crystal & space group & functional & result & observed \\
\hline
CrNi3 & I4/mmm & DFT-r2SCAN & minimum Cr–Ni interatomic distance 2.47 Å; first-neighbor distance r(Ni–Ni) 2.47 Å & - \\
NaO$_6$ScSe$_2$ & Pnma & DFT-HSE06 & calculated band gap 5.4 eV & optical gap 5.5 eV (298 K, UV-vis diffuse reflectance) \\
ClCuIn$_2$S$_3$ & R$\bar{3}$m & DFT-r2SCAN & effective hole mass parallel to the ab plane 1.1 mₑ; effective hole mass along the crystallographic c axis 7.3 mₑ & - \\
Sc4SiSe2 & Cmcm & DFT-r2SCAN & minimum Sc–Se interatomic distance 2.60 Å; minimum Sc–Si interatomic distance 2.68 Å & - \\